Simulation summary

According to r2SCAN meta-GGA, NiCu (space group Pmma) has a lattice constant a of 4.088 Å, a unit-cell edge length b of 2.471 Å, a cell parameter along the c axis of 4.326 Å, a density of 9.289 g/cm³, an average nearest-neighbor distance ⟨dNN⟩ of 2.465 Å and an average bond length from Ni to its 12 closest atoms of 2.489 Å.
According to HSE06 hybrid DFT, AuAsO4 (space group I-4, #82) has a lattice constant a of 6.039 Å, a cell parameter along the c axis of 4.559 Å, a density of 6.709 g/cm³, an average nearest-neighbor distance ⟨dNN⟩ of 1.743 Å and a closest atom–atom distance of 1.696 Å.
According to r2SCAN meta-GGA, a P-for-N substitution (site 2 of 5) in Hf4Ti3C2N5 (space group R3m, #160) (x_P = 20%) has a lattice constant a of 3.207 Å, a cell parameter along the c axis of 55.58 Å, an average bond length at the dopant site (6 nearest neighbors) of 2.598 Å and a ΔV/V (per-atom volumes) of 7.312 %.
According to r2SCAN+D3(BJ), Al substituting for Ga (site 4 of 5) in In3Ga5Se6S2 (space group Pm) (1 in 10) has a lattice constant a of 6.626 Å, a unit-cell edge length b of 3.813 Å, a cell parameter along the c axis of 16.27 Å, an average bond length at the dopant site (4 nearest neighbors) of 2.420 Å and a ΔV/V (per-atom volumes) of 0.052 %.
At the DFT (PBEsol) level, ErSeO3Cl (space group Pnma, #62) shows a lattice constant a of 7.135 Å, a unit-cell edge length b of 6.903 Å, a cell parameter along the c axis of 8.734 Å, a density of 5.091 g/cm³, an average nearest-neighbor distance ⟨dNN⟩ of 1.951 Å and a closest atom–atom distance of 1.686 Å. Experiment gives it a = 7.218, b = 6.922, c = 8.743 Å (diffraction, on the paper's own axes).
According to r2SCAN meta-GGA, WAs2 (space group C2/m, #12) has a lattice constant a of 9.072 Å, a unit-cell edge length b of 3.349 Å, a cell parameter along the c axis of 7.715 Å and a β (conventional cell) of 119.4 °. In the lab, it shows a = 9.085, b = 3.318, c = 7.69 Å (powder, X-ray diffraction, on the paper's own axes).
At the r2SCAN meta-GGA level, a C-for-N substitution (site 4 of 4) in Mo7RuN8 (space group P3m1, #156) (1 of 16 replaced) shows a lattice constant a of 5.740 Å, a cell parameter along the c axis of 5.637 Å, an average bond length at the dopant site (6 nearest neighbors) of 2.162 Å and a ΔV/V (per-atom volumes) of 0.206 %.
According to r2SCAN+D3(BJ), a Bi-for-Te substitution (site 1 of 4) in AuGaTe2 (space group P1, #1) (1 of 12 replaced) has a lattice constant a of 4.359 Å, a unit-cell edge length b of 7.352 Å, a cell parameter along the c axis of 8.116 Å, an average bond length at the dopant site (4 nearest neighbors) of 2.805 Å and a ΔV/V (per-atom volumes) of -1.582 %.
According to DFT (PBEsol), NpPt (space group Cmcm) has a lattice constant a of 3.910 Å, a unit-cell edge length b of 10.29 Å, a cell parameter along the c axis of 4.234 Å, a density of 16.85 g/cm³, an average nearest-neighbor distance ⟨dNN⟩ of 2.784 Å and a closest atom–atom distance of 2.784 Å.
At the r2SCAN meta-GGA level, Ni substituting for Al in YGa4Al (space group Pmma) (1 in 4) shows a lattice constant a of 5.953 Å, a unit-cell edge length b of 4.175 Å, a cell parameter along the c axis of 8.839 Å, an average bond length at the dopant site (12 nearest neighbors) of 2.920 Å and a ΔV/V (per-atom volumes) of -0.974 %.
According to r2SCAN meta-GGA, VSi2 (space group P3212, #153) has a lattice constant a of 4.530 Å and a cell parameter along the c axis of 6.325 Å.
According to r2SCAN meta-GGA, a Sn-for-In substitution in InAl4BAs6 (space group P3m1, #156) (1 of 4 replaced) has a lattice constant a of 3.976 Å, a cell parameter along the c axis of 19.56 Å, an average bond length at the dopant site (4 nearest neighbors) of 2.585 Å and a ΔV/V (per-atom volumes) of -0.021 %.
According to r2SCAN meta-GGA, In4GaAs4Sb (space group Cm) has a lattice constant a of 14.29 Å, a unit-cell edge length b of 4.319 Å and a cell parameter along the c axis of 10.58 Å.
According to r2SCAN meta-GGA, Ni7GeSb2P2 (space group I4/mmm, #139) has a lattice constant a of 3.571 Å and a cell parameter along the c axis of 27.20 Å.
According to DFT (PBEsol), MnFe2Pd4Ni5 (space group P4mm, #99) has a lattice constant a of 3.711 Å and a cell parameter along the c axis of 10.69 Å.
According to r2SCAN meta-GGA, ZrTiTa2N4 (space group Pmm2, #25) has a lattice constant a of 3.003 Å, a unit-cell edge length b of 5.451 Å and a cell parameter along the c axis of 5.226 Å.
At the r2SCAN meta-GGA level, Ta5WCN5 (space group Pm, #6) shows a lattice constant a of 5.225 Å, a unit-cell edge length b of 2.898 Å and a cell parameter along the c axis of 9.010 Å.
At the r2SCAN meta-GGA level, a Cu-for-Mg substitution in MgCdZn2Se4 (space group I-42m, #121) (1 of 5 replaced) shows a lattice constant a of 5.792 Å, a cell parameter along the c axis of 11.80 Å, an average bond length at the dopant site (4 nearest neighbors) of 2.422 Å and a ΔV/V (per-atom volumes) of -1.188 %.
According to r2SCAN meta-GGA, AlSeO4F (space group P-1, #2) has a lattice constant a of 5.198 Å, a unit-cell edge length b of 5.245 Å and a cell parameter along the c axis of 6.934 Å.
According to HSE06 hybrid DFT, a Sn-for-Pb substitution in Na2PbI4 (space group Cmmm, #65) (x_Sn = 25%) has a lattice constant a of 9.220 Å, a unit-cell edge length b of 13.12 Å, a cell parameter along the c axis of 4.610 Å, an average bond length at the dopant site (6 nearest neighbors) of 3.198 Å and a ΔV/V (per-atom volumes) of -0.343 %.
At the HSE06 hybrid DFT level, La3CuO6 (space group P2/m, #10) shows a lattice constant a of 3.964 Å, a unit-cell edge length b of 5.597 Å, a cell parameter along the c axis of 6.849 Å, a density of 6.473 g/cm³, an average nearest-neighbor distance ⟨dNN⟩ of 2.091 Å and a β (conventional cell) of 103.4 °.
At the r2SCAN meta-GGA level, a Cu-for-Rh substitution in FeIr9Rh2 (space group P4/mmm, #123) (1 of 8 replaced) shows a lattice constant a of 3.825 Å, a cell parameter along the c axis of 11.45 Å, an average bond length at the dopant site (12 nearest neighbors) of 2.709 Å and a ΔV/V (per-atom volumes) of -0.222 %.
According to DFT (PBEsol), Sc3MnRu2 (space group P4/mmm, #123) has a lattice constant a of 3.207 Å, a cell parameter along the c axis of 9.525 Å, a density of 6.645 g/cm³, an average nearest-neighbor distance ⟨dNN⟩ of 2.730 Å and an average bond length from Sc to its 14 closest atoms of 2.952 Å.
At the r2SCAN meta-GGA level, As substituting for Si (site 3 of 5) in W3Mo2Si10 (space group I4/mmm) (10% As) shows a lattice constant a of 3.220 Å, a cell parameter along the c axis of 39.43 Å, an average bond length at the dopant site (10 nearest neighbors) of 2.687 Å and a ΔV/V (per-atom volumes) of 1.736 %.
According to DFT (PBEsol), a Zn-for-Co substitution in CoAg (space group R-3m, #166) (1 of 16 replaced) has a lattice constant a of 2.678 Å, a cell parameter along the c axis of 13.34 Å, an average bond length at the dopant site (12 nearest neighbors) of 2.741 Å and a ΔV/V (per-atom volumes) of 0.698 %.
At the r2SCAN meta-GGA level, BeB2C2 (space group Pmmn, #59) shows a lattice constant a of 5.414 Å, a unit-cell edge length b of 6.134 Å and a cell parameter along the c axis of 4.683 Å.
According to DFT (PBEsol), AgCu3In (space group P-1, #2) has a lattice constant a of 4.826 Å, a unit-cell edge length b of 4.954 Å, a cell parameter along the c axis of 6.697 Å, a density of 9.466 g/cm³, an average nearest-neighbor distance ⟨dNN⟩ of 2.553 Å and a closest atom–atom distance of 2.413 Å.
According to r2SCAN meta-GGA, Y substituting for Sc in RbScO2 (space group I-42d) (1 in 8) has a lattice constant a of 6.003 Å, a cell parameter along the c axis of 8.597 Å, an average bond length at the dopant site (4 nearest neighbors) of 2.128 Å and a ΔV/V (per-atom volumes) of 1.850 %.
At the r2SCAN+D3(BJ) level, a Pd-for-Mo substitution in 2H-MoS2 (1 of 18 replaced) shows a lattice constant a of 3.189 Å, a cell parameter along the c axis of 12.30 Å, an average bond length at the dopant site (6 nearest neighbors) of 2.453 Å and a ΔV/V (per-atom volumes) of 0.751 %.
At the DFT (PBEsol) level, a Mg-for-Sc substitution in Sc2Mn3Fe (space group P63/mmc, #194) (1 of 12 replaced) shows a lattice constant a of 4.750 Å, a cell parameter along the c axis of 8.117 Å, an average bond length at the dopant site (16 nearest neighbors) of 2.848 Å and a ΔV/V (per-atom volumes) of -0.363 %.
At the r2SCAN meta-GGA level, Au3CuIn2 (space group P4mm, #99) shows a lattice constant a of 3.612 Å and a cell parameter along the c axis of 8.439 Å.
According to r2SCAN meta-GGA, CuIn2SbSe2 (space group F222) has a lattice constant a of 6.154 Å, a unit-cell edge length b of 6.157 Å, a cell parameter along the c axis of 17.72 Å, a density of 5.669 g/cm³, an average nearest-neighbor distance ⟨dNN⟩ of 2.585 Å and an average bond length from Cu to its 4 closest atoms of 2.465 Å.